PBE0-D3(BJ)/SMD//B3LYP-D4 run on Ge–Ge oxidation in Ge(GeH₃)(OH)₂–GeH₃ (Ge cluster model) by CH3CO3H(aq), 3 additional explicit water molecules, 1 M etchant, stepwise oxidation (remark: this method missed its lab check; the change with temperature is unreliable; ωB97M-V's barriers for Ge and SiGe are far above those from measured etch rates) finished: per-bond log10 TST rate (rate in s⁻¹) for 1 M etchant at T = 80 °C = -3.1
rev-vdW-DF2 run on SiCl adsorbed on Rh(111) precovered with 15.9 Si per nm², 1.01 nm² cell finished: net Bader charge of the adsorbate = 0.08 e, adsorption-induced work function shift Δφ = -0.09 eV, maximum harmonic vibrational wavenumber of the adsorbate = 560 cm^-1
ωB97X-D3(BJ) run on reactant complex of the gas-phase reaction Ru(cymene) + Si(OH)4 → RuH(OSi(OH)3)(cymene), triplet; second reactant: a molecular model of a silanol, in a model with no Si-H; surface modeled: silica; cymene: p-cymene finished: distance between the H and O atoms whose bond is broken in the reaction = 0.96 angstrom, Mayer bond order of the H–O bond broken in the reaction = 0.93, Ru–H separation for the bond created by the reaction = 2.80 angstrom, Mayer bond index of the Ru-H bond that the reaction creates = 0.00, Ru–O separation for the bond created by the reaction = 2.28 angstrom, Mayer bond index of the Ru-O bond that the reaction creates = 0.21
HSE06 run on beta-Si3N4 (P63/m), C on N's site next to interstitial O, charge 0, spin 1/2, on the N site with 3 Si at a mean 1.74 Å, about Cs symmetry, nucleus: Si with 3 N at 1.71 to 1.74 Å and 1 C at 1.85 Å, 2.4 Å from the atom with the most spin finished: spin density integrated over the atom's Voronoi cell = 0.003 electrons, atomic s spin population ρs (PAW sphere) = -0.001 electrons, spin-up minus spin-down p occupation in the atom's PAW sphere = -0.001 electrons, integrated d spin density inside the atomic PAW sphere = 0.001 electrons
rev-vdW-DF2 run on gamma-Ni₂Zn₁₁ finished: atomic volume = 13.6 Å^3/atom [experimental value: volume 13.65 Å³/atom (diffraction)]
transition-state theory on rev-vdW-DF2//r2SCAN+rVV10 run on bare Cu(111) slab, (cyclopentadienyl)tris(dimethylamido)hafnium adsorbed on a full inhibitor layer of methanesulfonic acid (bound by MeSO3H → CH3SO3* + ½ H2; 5.4 per nm²), surface cell area 1.48 nm², p = 10 Pa (remark: not checked against measurements; the reference layer relaxed to a lower form; with estimated vibrations) finished: lg θeq for molecular adsorption at 250 °C, with no reactions considered = -10.0
ωB97M-V//ωB97X-D3(BJ) run on gas-phase dissociative ionization e⁻ + Si(SiMe3)F3 → SiF3 + SiMe3⁺ + 2 e⁻ (remark: not checked against measurements) finished: reaction threshold energy from thermochemistry at 0 K = 9.88 eV
HSE06 on r2SCAN geometries run on amorphous In-Ga-Zn oxide (In:Ga:Zn = 1:3:6), O atom (bonded to 1 Ga and 2 Zn at 1.79 to 1.94 Å), defect-free, quenched sample 1 (remark: such values missed their lab check; a learned potential made the glass) finished: NQCC C_Q for ¹⁷O = 4.96 MHz
r2SCAN+rVV10 with PBEsol's Born charges and ε∞ run on Ruddlesden-Popper phase Sr₄Ti₃O₁₀, stress-free, space group Cmce, the ideal Ruddlesden-Popper cell's axes a ≤ b, single domain at 0 K and fixed strain (remark: this method missed its lab check; the soft mode is very sensitive to the pseudopotentials; its symmetry isn't settled) finished: differential permittivity along b averaged over fields from −1 to +1 MV/cm = 147, field-induced polarization along b at 1 MV/cm = 12.90 μC cm⁻², energy stored per unit volume in a 1 MV/cm field parallel to b = 5.17 J/cm³
r2SCAN+rVV10 run on amorphous Al₂O₃ bearing 7.2 OH groups per square nanometer, O atom (in CH2O; bonded to C, and to Al of the surface) of reacted HCHO (turned into CH3O2 (with OH from the slab, on Al)), surface coverage 0.90 nm⁻² (remark: one small patch, and a learned potential made the glass; the surface is metastable, as it has a lower form; other products may be lower) finished: oxygen–carbon bond length = 1.37 angstrom, d(O–Al_surf) = 1.74 angstrom, height above the topmost non-hydrogen atom of the adsorbate-free surface = -0.2 angstrom
r2SCAN on r2SCAN+rVV10 geometries run on glassy HfAl₂O₅, reaction Al-O + NH3 → Al-NH2 + H-O of one molecule with one Al-O bond, for one 1.8 Å Al–O bond chosen for its low-energy transition state, attacked Al coordinated by 4 O, leaving O by 3 Al, Al–O–Al angles 120° and 131° to that bond (remark: barely checked against measurements; a learned potential made the glass; other bonds change too; probably about 0.2 eV too low, to judge by coupled cluster on molecules; the search is unsure in glasses with a metal; includes the molecule's move from another atom, where it may react more easily) finished: activation energy Ea from the lowest-energy pre-reaction state at the bond = 0.32 eV
ωB97X-D3(BJ) run on gaseous CH2FBr⁻, doublet, in loosely held pieces, anion of: bromofluoromethane finished: Hirshfeld charge of the carbon atom = -0.06 e, Hirshfeld charge per H atom = 0.04 e, Hirshfeld charge of the fluorine atom = -0.13 e, Hirshfeld charge of the bromine atom = -0.87 e, C Hirshfeld spin population = 0.77, unpaired spin population on each hydrogen from Hirshfeld analysis = 0.05
LAK on r2SCAN geometries run on non-crystalline In₂O₃, O atom (bonded to 3 In; to 4 In without the defect; 2.15 Å from the defect) at interstitial H (charge -1; as a hydroxyl; nearest metals In at 2.7 Å, In at 2.9 Å, In at 2.9 Å, In at 3.0 Å and In at 3.2 Å) (remark: such values missed their lab check; a learned potential made the glass; the structure isn't a minimum in HSE06; it may ionize in a larger cell; metals trap two of the electrons, and in HSE06 such forms are almost never as stable as charge +1; includes a lasting rearrangement of the glass) finished: NQCC C_Q for ¹⁷O = 3.63 MHz
r²SCAN run on non-crystalline InGaZnO₄, O atom (bonded to 2 In, 1 Ga and 1 Zn; 3.19 Å from the defect) at an O vacancy holding one H (charge -1; as H on metal; the missing O was bonded to 3 In and 1 Zn; nearest metals Zn at 1.5 Å, Zn at 1.7 Å, Zn at 1.8 Å, Zn at 2.4 Å and Zn at 3.2 Å) (remark: such values missed their lab check; a learned potential made the glass; metals trap two of the electrons, and in HSE06 such forms are almost never as stable as charge +1; includes a lasting rearrangement of the glass) finished: NQCC C_Q for ¹⁷O = -2.94 MHz, electric field gradient asymmetry parameter = 0.53
r2SCAN+rVV10//rev-vdW-DF2 run on Mo(NH)(PF3)2 adsorbed on Mo/N-terminated β-Mo2N(001) (remark: the same calculation in rev-vdW-DF2 missed its lab check) finished: formation energy (reference states: Mo(s), HF(g), PH₃(g), NH₃(g), H₂(g)) = -5.91 eV
r2SCAN+rVV10 run on Ruddlesden-Popper phase Ba₃Ti₂O₇, (001) film at 0% biaxial strain, space group Fmm2 (remark: not checked against measurements) finished: O contribution to the valence band maximum = 0.98, relative contribution of Ti orbitals to the CB edge = 0.90, relative contribution of O orbitals to the CB edge = 0.08
r2SCAN+rVV10//PBE0-D3(BJ) run on gas-phase reaction CHF3 → CHF2 + F (remark: not checked against measurements) finished: heat of reaction, ΔH, at 298 K = 517.2 kJ/mol
HSE06 on r2SCAN geometries run on amorphous multicomponent oxide with In, Ga and Zn cations in a mole ratio of 3:2:1, Ga atom (bonded to 4 O; 2.84 Å from the defect) at an O vacancy (charge +2; the missing O was bonded to 2 In, 1 Ga and 1 Zn; nearest metals Zn at 2.5 Å, In at 2.8 Å, Ga at 2.8 Å, In at 3.3 Å and In at 3.5 Å) (remark: such values missed their lab check; a learned potential made the glass; includes a lasting rearrangement of the glass; the sign means little, as η is near 1) finished: quadrupole interaction constant C_Q of the ⁷¹Ga nucleus = 34.4 MHz
ωB97M-V//ωB97X-D3(BJ) run on gaseous LaH(NHMe)2, name: hydridobis(methylamido)lanthanum finished: La 6s contribution to the orbital occupied by the extra electron at the optimized anion geometry = 38 %, La 5d contribution to the orbital occupied by the extra electron at the optimized anion geometry = 22 %, excess-electron MO fraction outside the free atoms' occupied AO shells (optimized anion) = 36 %, r_rms of the extra electron's orbital in the relaxed anion = 3.4 angstrom
r2SCAN+rVV10 run on Bi-doped monoclinic Hf₀.₅Zr₀.₅O₂ (P21/c) with Bi on 18.8% of cation sites and charge-compensating vacancies on 4.69% of O sites, no applied stress, one SQS realization with cell contents Hf₁₃Zr₁₃Bi₆O₆₁ finished: mean strain-clamped static permittivity, electronic plus ionic = 21.2, lowest principal low-frequency permittivity at constant strain, electronic plus ionic = 18.5, intermediate principal clamped static permittivity ε^S = 21.2, largest eigenvalue of the static dielectric tensor at fixed strain = 23.9
RPBE//rev-vdW-DF2 run on the reaction Ti(C2H4)F3* → TiF3* + C2H4* on Al-terminated Al3Ti(110) (remark: this method puts whole depositions too far uphill) finished: ΔrE for separately adsorbed species = 0.69 eV
HSE06 run on F adatom on a freestanding InSe monolayer finished: ground-state charge for electron chemical potential at midgap = 1 e, highest accessible stable charge state q = 1 e, most negative stable charge state = -1 e
r²SCAN run on amorphous In-Zn oxide (In:Zn = 1:1), O atom (of those within 4 Å) whose 1s level changes most at an O vacancy holding one H (charge -1; with two electrons trapped on metals) (remark: such values missed their lab check; a learned potential made the glass; most sites may ionize in a larger cell; some sites aren't minima in HSE06; most sites are probably less stable than at charge +1) finished: mean abs(C_Q) of ¹⁷O over 5 sites = 3.00 MHz, ¹⁷O NMR quadrupolar coupling magnitude abs(C_Q), lowest of 5 sites = 2.53 MHz, 5-site maximum of the magnitude of C_Q = eQV_zz/h for O-17 = 3.38 MHz, 1σ width of the distribution of oxygen-17 quadrupolar coupling (C_Q) magnitudes over 5 sites = 0.37 MHz
r2SCAN+rVV10 run on freestanding ZrO₂ membrane with (1̄01) faces and 7 cation layers, derived from the monoclinic P21/c polymorph, zero adsorbate coverage (remark: not checked against measurements; the k-mesh can miss a band edge) finished: ionization energy averaged over both surfaces = 6.74 eV, electron affinity χ (two-surface average) = 2.35 eV, computed band-gap energy (counting any surface states) = 4.39 eV
r²SCAN run on Ca-doped monoclinic HfO₂ (P21/c) with Ca on 3.12% of cation sites and charge-compensating vacancies on 1.56% of O sites, no applied stress, one SQS realization with cell contents Hf₃₁CaO₆₃ (remark: not checked against measurements) finished: pseudocubic lattice parameter, shortest axis = 5.126 angstrom, intermediate pseudocubic lattice parameter = 5.186 angstrom, pseudocubic long-axis length = 5.304 angstrom
B2GP-PLYP-D3(BJ)//ωB97X-D3(BJ) run on gaseous MoCp(NO), name: (cyclopentadienyl)(nitrosyl)molybdenum (remark: a ground state's spin is unsure) finished: ΔE_elec(singlet − triplet) = -0.89 eV, ΔE_elec (quintet − triplet) = 0.23 eV
r2SCAN on HSE06 geometries run on BN (F4̄3m, #216), B vacancy, charge 0, spin 3/2, about Td symmetry, nucleus: B with 4 N at 1.56 Å, 3.85 Å from the atom with the most spin, mean of 12 alike finished: boron-11 quadrupole coupling constant (QCC) = -0.04 MHz, spin density integrated over the atom's Voronoi cell = 0.004 electrons
scalar-relativistic r2SCAN run on P + Se system (two neutral atoms in free space), lowest-energy spin-unrestricted solution found finished: twice the total spin projection (2S_z) at 1.8 Å = 1, twice the total spin projection (2S_z) at 2 Å = 1
r2SCAN+rVV10 run on single Re atom on freestanding pristine monolayer 1T-PtSe₂, at its adsorption site finished: Bader partial charge of rhenium = 0.93 e, local magnetic moment on the Re atom from Hirshfeld partitioning = 1.03 Bohr magnetons, total magnetisation = 1 Bohr magnetons, distance of closest approach between Re and Se atoms = 2.38 angstrom, distance of closest approach between Re and Pt atoms = 2.60 angstrom
r2SCAN-D4/SMD//B3LYP-D4 with 12 explicit outer waters run on complexation equilibrium [Ni(H₂O)₆]²⁺ + SO₃²⁻ ⇌ [Ni(SO₃)(H₂O)₅] + H₂O in water, ligand, in any protonation state: sulfite (remark: the same calculation in ωB97M-V/SMD missed its lab check; the method's mean absolute error on like measurements is 1.9 log units) finished: log10 K_assoc at T = 25 °C = 7.6
HSE06 on r2SCAN+rVV10 geometries run on rutile TiO2, (001) film at -1% biaxial strain, space group P42/mnm (remark: not checked against measurements) finished: computed band-gap energy = 3.42 eV
DLPNO-CCSD(T)/CBS//B3LYP-D4 plus ωB97M-V/SMD solvation run on cleavage of the Si–Si bond in the Si cluster model SiH₂(OH)-SiH₂OH by aqueous F⁻, associative pathway, 3 additional explicit waters, etchant concentration 1 mol/L (remark: this method missed its lab check) finished: Gibbs free energy barrier at 25 °C (largest rise from the reactants or any preceding minimum) = 73.8 kJ/mol, per-bond log10 TST rate (rate in s⁻¹) for 1 M etchant at T = 25 °C = -0.1